Relaxed structures from a DFT study of Cd on C's site in C (Fd-3m)

They can include metastable forms and reference structures, such as a clean host or a free molecule. Learned potentials proposed many of the starting structures, and made any amorphous part.

A periodic cell (C127Cd, charge +4), relaxed in DD-RSH-CAM:
128
Lattice="7.1195 -7.1195 0 7.1195 0 7.1195 0 -7.1195 7.1195" pbc="T T T"
C 4.863 -3.965 1.362
C 3.153 -2.255 1.369
C 6.447 -5.541 1.576
C 1.583 -0.678 1.575
C 3.993 -4.887 2.233
C 2.23 -3.124 2.235
C 7.578 -8.48 2.258
C 5.758 -6.663 2.26
C 6.687 -7.555 3.137
C 8.454 -5.787 3.139
C 3.117 -4.001 3.119
C 4.899 -2.221 3.119
C 4.863 -5.76 3.155
C 6.649 -3.966 3.154
C 1.355 -2.257 3.155
C 3.152 -0.469 3.153
C 7.56 -10.231 4.008
C 5.787 -8.452 4.011
C 9.349 -8.456 4.021
C 4.005 -6.682 4.01
C 7.567 -6.671 4.021
C 2.229 -4.885 3.996
C 5.782 -4.888 4.024
C 4.007 -3.111 4.008
C 6.68 -9.337 4.901
C 4.902 -7.559 4.902
C 8.459 -7.561 4.907
C 3.152 -5.753 4.864
C 6.679 -5.781 4.907
C 10.235 -5.782 4.902
C 1.355 -3.965 4.863
C 4.898 -4.001 4.898
C 8.459 -4.005 4.902
C 6.649 -2.256 4.863
C 3.118 -2.221 4.898
C 4.862 -0.462 4.862
C 7.578 -11.981 5.759
C 5.786 -10.228 5.786
C 9.349 -10.217 5.782
C 4.011 -8.452 5.786
C 11.113 -8.455 5.784
C 7.566 -8.448 5.79
C 2.254 -6.67 5.765
C 5.79 -6.672 5.791
C 9.345 -6.671 5.791
C 4.022 -4.887 5.784
C 7.567 -4.893 5.791
C 5.782 -3.126 5.786
C 1.581 -5.544 6.443
C 6.447 -0.68 6.439
C 3.152 -3.966 6.648
C 6.686 -11.101 6.683
C 4.902 -9.337 6.679
C 8.459 -9.332 6.678
C 3.14 -7.555 6.684
C 6.681 -7.559 6.68
C 10.231 -7.56 6.678
C 4.908 -5.781 6.678
C 8.457 -5.782 6.68
C 12 -5.787 6.684
C 6.679 -4.009 6.678
C 10.235 -4.005 6.678
C 4.862 -2.257 6.655
C 8.454 -2.242 6.683
Cd 7.559 -13.791 7.569
C 5.76 -11.979 7.573
C 9.373 -11.988 7.57
C 4.005 -10.229 7.555
C 7.567 -10.218 7.567
C 11.124 -10.232 7.581
C 2.253 -8.473 7.566
C 12.879 -8.482 7.563
C 5.79 -8.448 7.567
C 9.345 -8.448 7.568
C 4.022 -6.671 7.568
C 7.567 -6.671 7.568
C 11.117 -6.67 7.568
C 5.79 -4.893 7.569
C 9.345 -4.893 7.568
C 7.568 -3.123 7.569
C 8.454 -11.099 8.453
C 6.679 -9.332 8.458
C 10.235 -9.337 8.458
C 4.908 -7.561 8.458
C 8.457 -7.559 8.456
C 12 -7.554 8.452
C 3.14 -5.787 8.452
C 6.68 -5.782 8.456
C 10.23 -5.781 8.458
C 4.903 -4.005 8.457
C 8.459 -4.01 8.458
C 6.686 -2.241 8.453
C 11.125 -8.452 9.35
C 7.567 -8.448 9.345
C 5.79 -6.67 9.346
C 9.345 -6.671 9.345
C 7.566 -4.893 9.345
C 9.374 -13.79 9.37
C 7.569 -11.982 9.376
C 11.131 -12.008 9.35
C 5.782 -10.215 9.351
C 9.35 -10.227 9.35
C 12.905 -10.233 9.351
C 4.022 -8.454 9.352
C 10.239 -11.121 10.237
C 8.459 -9.336 10.234
C 12.02 -9.34 10.238
C 6.679 -7.56 10.229
C 10.235 -7.56 10.234
C 4.902 -5.782 10.234
C 8.459 -5.78 10.229
C 6.68 -4.004 10.235
C 11.124 -13.778 11.126
C 9.349 -12.009 11.131
C 12.905 -12.008 11.126
C 7.584 -10.23 11.128
C 11.127 -10.23 11.128
C 5.782 -8.453 11.113
C 9.35 -8.452 11.125
C 7.568 -6.67 11.115
C 12.02 -11.121 12.019
C 10.239 -9.34 12.018
C 8.454 -7.555 11.997
C 6.686 -5.786 11.998
C 12.878 -13.797 12.876
C 11.125 -12.009 12.906
C 9.35 -10.234 12.905
C 7.569 -8.479 12.879

A periodic cell (C127Cd, charge +3, net moment 1 μB), relaxed in DD-RSH-CAM with forces of up to 0.37 eV/Å left:
128
Lattice="7.1195 -7.1195 0 7.1195 0 7.1195 0 -7.1195 7.1195" pbc="T T T"
C 4.867 -3.969 1.358
C 3.148 -2.253 1.356
C 6.448 -5.551 1.568
C 1.555 -0.683 1.583
C 3.994 -4.887 2.231
C 2.229 -3.124 2.233
C 7.578 -8.496 2.275
C 5.762 -6.666 2.257
C 6.684 -7.559 3.139
C 4.867 -5.762 3.149
C 8.454 -5.788 3.139
C 3.117 -3.999 3.118
C 6.651 -3.969 3.149
C 4.895 -2.219 3.117
C 1.346 -2.257 3.156
C 3.147 -0.456 3.153
C 7.563 -10.229 4.008
C 5.784 -8.451 4.013
C 9.348 -8.455 4.023
C 4.008 -6.675 4.005
C 7.565 -6.671 4.023
C 2.229 -4.883 3.993
C 5.782 -4.887 4.022
C 4.006 -3.109 4.008
C 6.679 -9.338 4.9
C 4.898 -7.558 4.9
C 8.458 -7.56 4.908
C 3.148 -5.764 4.863
C 6.677 -5.779 4.907
C 10.236 -5.781 4.901
C 1.346 -3.962 4.859
C 4.895 -4 4.898
C 8.458 -4.003 4.901
C 6.651 -2.25 4.866
C 3.116 -2.219 4.898
C 4.867 -0.457 4.867
C 7.578 -11.962 5.74
C 5.783 -10.224 5.786
C 9.348 -10.214 5.782
C 11.114 -8.452 5.784
C 4.006 -8.449 5.787
C 7.564 -8.447 5.79
C 2.259 -6.658 5.75
C 5.786 -6.67 5.79
C 9.344 -6.668 5.791
C 4.017 -4.885 5.783
C 7.566 -4.891 5.79
C 5.782 -3.124 5.785
C 1.556 -5.535 6.431
C 6.449 -0.669 6.448
C 6.685 -11.099 6.677
C 4.898 -9.336 6.679
C 8.458 -9.33 6.676
C 3.13 -7.552 6.683
C 6.678 -7.558 6.679
C 10.23 -7.559 6.678
C 4.902 -5.779 6.676
C 8.456 -5.781 6.679
C 12 -5.786 6.682
C 3.147 -3.966 6.659
C 6.676 -4.008 6.678
C 10.235 -4.002 6.679
C 4.867 -2.25 6.658
C 8.454 -2.239 6.686
Cd 7.599 -13.791 7.568
C 5.764 -11.982 7.569
C 9.377 -11.973 7.559
C 4.008 -10.232 7.561
C 7.566 -10.215 7.566
C 11.128 -10.226 7.574
C 2.258 -8.484 7.576
C 12.884 -8.477 7.566
C 5.787 -8.447 7.566
C 9.344 -8.447 7.569
C 4.016 -6.669 7.568
C 7.565 -6.67 7.567
C 11.116 -6.669 7.568
C 5.786 -4.893 7.569
C 9.344 -4.892 7.566
C 7.565 -3.124 7.569
C 8.454 -11.099 8.45
C 6.677 -9.331 8.457
C 10.236 -9.336 8.456
C 4.902 -7.561 8.458
C 8.456 -7.558 8.456
C 12 -7.554 8.452
C 3.128 -5.786 8.452
C 6.678 -5.782 8.456
C 10.229 -5.779 8.458
C 4.898 -4.003 8.456
C 8.458 -4.008 8.459
C 6.685 -2.24 8.458
C 11.126 -12.01 9.347
C 5.782 -10.215 9.35
C 9.348 -10.226 9.348
C 12.903 -10.235 9.349
C 11.124 -8.451 9.35
C 7.567 -8.447 9.345
C 5.786 -6.668 9.344
C 9.344 -6.671 9.345
C 7.564 -4.892 9.344
C 9.378 -13.8 9.385
C 7.571 -11.984 9.373
C 4.017 -8.453 9.352
C 10.237 -11.12 10.236
C 8.458 -9.336 10.234
C 12.019 -9.339 10.237
C 6.676 -7.559 10.228
C 10.236 -7.558 10.235
C 4.898 -5.781 10.235
C 8.459 -5.778 10.228
C 6.68 -4.002 10.235
C 11.127 -13.784 11.13
C 9.348 -12.008 11.131
C 12.903 -12.007 11.122
C 7.579 -10.229 11.127
C 11.126 -10.229 11.127
C 5.781 -8.452 11.112
C 9.348 -8.45 11.124
C 7.566 -6.669 11.112
C 12.018 -11.119 12.017
C 10.237 -9.339 12.018
C 8.455 -7.551 11.997
C 6.685 -5.78 11.995
C 12.883 -13.793 12.877
C 11.123 -12.007 12.906
C 9.347 -10.232 12.906
C 7.571 -8.475 12.881

A periodic cell (C127Cd, charge +2), relaxed in DD-RSH-CAM:
128
Lattice="7.1195 -7.1195 0 7.1195 0 7.1195 0 -7.1195 7.1195" pbc="T T T"
C 4.874 -3.976 1.353
C 3.145 -2.251 1.353
C 6.466 -5.583 1.556
C 1.52 -0.683 1.603
C 4.001 -4.89 2.231
C 2.229 -3.125 2.236
C 7.585 -8.512 2.297
C 5.765 -6.666 2.263
C 6.684 -7.567 3.145
C 4.872 -5.772 3.15
C 8.459 -5.791 3.142
C 3.12 -4.002 3.116
C 6.659 -3.974 3.149
C 4.898 -2.22 3.117
C 1.34 -2.264 3.165
C 3.151 -0.45 3.159
C 7.565 -10.23 4.008
C 5.782 -8.453 4.018
C 9.35 -8.457 4.028
C 4.011 -6.675 4.003
C 7.565 -6.674 4.025
C 2.231 -4.884 3.989
C 5.784 -4.89 4.022
C 4.009 -3.111 4.008
C 6.679 -9.34 4.902
C 4.897 -7.56 4.903
C 8.459 -7.563 4.91
C 3.151 -5.772 4.858
C 6.678 -5.782 4.909
C 10.238 -5.782 4.904
C 1.34 -3.958 4.852
C 4.898 -4.001 4.9
C 8.46 -4.003 4.904
C 3.12 -2.22 4.901
C 6.66 -2.247 4.868
C 4.872 -0.45 4.867
C 7.585 -11.949 5.72
C 2.262 -6.641 5.733
C 5.783 -10.227 5.788
C 9.348 -10.216 5.781
C 11.12 -8.451 5.786
C 4.001 -8.448 5.791
C 7.564 -8.449 5.793
C 5.785 -6.672 5.793
C 9.346 -6.67 5.793
C 4.018 -4.887 5.781
C 7.566 -4.893 5.793
C 5.786 -3.121 5.786
C 1.52 -5.539 6.414
C 6.465 -0.639 6.461
C 6.688 -11.106 6.671
C 4.897 -9.338 6.679
C 8.459 -9.334 6.677
C 6.677 -7.56 6.681
C 10.235 -7.56 6.679
C 3.118 -7.55 6.684
C 4.899 -5.78 6.678
C 8.458 -5.782 6.681
C 12.008 -5.787 6.681
C 3.145 -3.971 6.663
C 6.678 -4.006 6.681
C 10.238 -4.003 6.68
C 4.874 -2.246 6.664
C 8.456 -2.233 6.689
C 9.371 -11.973 7.544
Cd 7.654 -13.791 7.568
C 5.774 -11.994 7.57
C 4.011 -10.235 7.564
C 7.565 -10.221 7.565
C 11.13 -10.226 7.572
C 2.252 -8.488 7.593
C 12.894 -8.467 7.566
C 5.785 -8.448 7.568
C 9.346 -8.448 7.568
C 4.008 -6.671 7.568
C 7.565 -6.671 7.568
C 11.122 -6.67 7.568
C 5.785 -4.893 7.568
C 9.346 -4.893 7.568
C 7.566 -3.12 7.572
C 8.455 -11.108 8.447
C 6.678 -9.335 8.456
C 10.237 -9.338 8.456
C 4.899 -7.561 8.458
C 8.458 -7.559 8.455
C 12.008 -7.554 8.455
C 3.118 -5.792 8.452
C 6.677 -5.781 8.456
C 10.234 -5.781 8.457
C 4.897 -4.004 8.457
C 8.46 -4.008 8.459
C 6.688 -2.236 8.465
C 11.12 -12.013 9.345
C 5.785 -10.22 9.35
C 9.347 -10.23 9.346
C 12.902 -10.234 9.349
C 11.126 -8.451 9.348
C 7.566 -8.449 9.343
C 5.785 -6.67 9.343
C 9.346 -6.671 9.343
C 7.564 -4.892 9.343
C 9.381 -13.82 9.404
C 7.57 -11.991 9.375
C 4.018 -8.454 9.355
C 10.235 -11.122 10.237
C 8.46 -9.338 10.232
C 12.017 -9.341 10.239
C 6.678 -7.559 10.228
C 10.238 -7.559 10.232
C 4.897 -5.781 10.233
C 8.46 -5.778 10.226
C 6.679 -4.001 10.234
C 11.13 -13.786 11.133
C 9.348 -12.01 11.134
C 12.902 -12.008 11.119
C 7.581 -10.23 11.128
C 11.124 -10.23 11.128
C 5.784 -8.451 11.114
C 9.348 -8.45 11.122
C 7.566 -6.667 11.111
C 12.018 -11.12 12.017
C 10.235 -9.338 12.019
C 8.459 -7.55 11.994
C 6.684 -5.774 11.991
C 12.885 -13.794 12.873
C 11.126 -12.009 12.908
C 9.347 -10.231 12.909
C 7.57 -8.469 12.881

A periodic cell (C127Cd, charge +1, net moment 1 μB), relaxed in DD-RSH-CAM with forces of up to 0.20 eV/Å left:
128
Lattice="7.1195 -7.1195 0 7.1195 0 7.1195 0 -7.1195 7.1195" pbc="T T T"
C 4.87 -3.978 1.333
C 3.145 -2.257 1.34
C 6.47 -5.577 1.54
C 1.561 -0.69 1.581
C 3.996 -4.893 2.224
C 2.227 -3.131 2.228
C 7.578 -8.503 2.272
C 5.75 -6.661 2.259
C 6.678 -7.564 3.128
C 4.869 -5.785 3.14
C 8.452 -5.788 3.127
C 3.117 -4.008 3.111
C 6.673 -3.976 3.142
C 1.338 -2.262 3.15
C 4.898 -2.224 3.112
C 3.146 -0.45 3.147
C 7.563 -10.235 4.003
C 5.781 -8.455 4.007
C 9.347 -8.46 4.019
C 4.005 -6.675 4.001
C 7.563 -6.675 4.013
C 2.226 -4.891 3.989
C 5.781 -4.892 4.013
C 4.005 -3.115 4.003
C 6.675 -9.343 4.893
C 4.895 -7.564 4.895
C 8.455 -7.565 4.9
C 3.143 -5.783 4.861
C 6.675 -5.784 4.899
C 10.236 -5.786 4.895
C 1.334 -3.972 4.859
C 4.897 -4.007 4.895
C 8.457 -4.007 4.894
C 6.674 -2.253 4.862
C 3.118 -2.224 4.896
C 4.87 -0.443 4.864
C 7.58 -11.967 5.734
C 2.258 -6.654 5.739
C 5.781 -10.229 5.782
C 9.345 -10.222 5.778
C 4.002 -8.453 5.784
C 7.561 -8.453 5.784
C 11.116 -8.455 5.78
C 5.784 -6.675 5.784
C 9.342 -6.674 5.785
C 4.012 -4.891 5.778
C 7.565 -4.896 5.784
C 5.781 -3.125 5.779
C 1.534 -5.563 6.449
C 6.468 -0.651 6.461
C 6.678 -11.11 6.671
C 4.894 -9.341 6.673
C 8.456 -9.338 6.671
C 3.121 -7.557 6.676
C 6.675 -7.563 6.673
C 10.231 -7.565 6.672
C 4.899 -5.784 6.671
C 8.455 -5.786 6.673
C 12.007 -5.788 6.675
C 3.142 -3.975 6.67
C 6.674 -4.011 6.671
C 10.236 -4.007 6.674
C 4.869 -2.252 6.672
C 8.451 -2.238 6.675
C 9.376 -11.973 7.541
C 12.869 -8.49 7.548
Cd 7.601 -13.813 7.577
C 5.752 -11.978 7.573
C 4.005 -10.236 7.562
C 7.562 -10.225 7.56
C 11.123 -10.233 7.563
C 2.258 -8.495 7.578
C 5.784 -8.453 7.561
C 9.342 -8.452 7.562
C 4.009 -6.674 7.561
C 7.563 -6.674 7.562
C 11.117 -6.673 7.561
C 5.784 -4.896 7.562
C 9.342 -4.897 7.561
C 7.563 -3.124 7.562
C 8.452 -11.109 8.447
C 12.006 -7.56 8.448
C 3.121 -5.789 8.445
C 6.675 -9.338 8.452
C 10.235 -9.341 8.45
C 4.899 -7.565 8.452
C 8.455 -7.563 8.45
C 6.675 -5.786 8.451
C 10.231 -5.784 8.452
C 4.895 -4.008 8.451
C 8.455 -4.012 8.453
C 6.679 -2.239 8.451
C 11.121 -12.016 9.34
C 5.781 -10.224 9.344
C 9.345 -10.231 9.341
C 12.901 -10.238 9.342
C 4.016 -8.458 9.347
C 7.564 -8.452 9.339
C 11.123 -8.454 9.341
C 5.784 -6.674 9.34
C 9.342 -6.674 9.339
C 7.561 -4.896 9.34
C 9.379 -13.811 9.386
C 7.552 -11.975 9.38
C 10.234 -11.125 10.231
C 8.457 -9.342 10.229
C 12.015 -9.344 10.231
C 6.675 -7.565 10.225
C 10.235 -7.563 10.228
C 4.894 -5.786 10.228
C 8.456 -5.783 10.224
C 6.675 -4.005 10.23
C 11.124 -13.794 11.123
C 9.345 -12.015 11.125
C 12.9 -12.013 11.116
C 7.569 -10.234 11.121
C 11.123 -10.234 11.122
C 5.781 -8.456 11.111
C 9.345 -8.454 11.117
C 7.562 -6.673 11.111
C 12.016 -11.124 12.012
C 10.234 -9.343 12.012
C 8.453 -7.56 11.995
C 6.678 -5.784 11.995
C 12.869 -13.807 12.862
C 11.122 -12.014 12.901
C 9.345 -10.238 12.903
C 7.551 -8.492 12.86
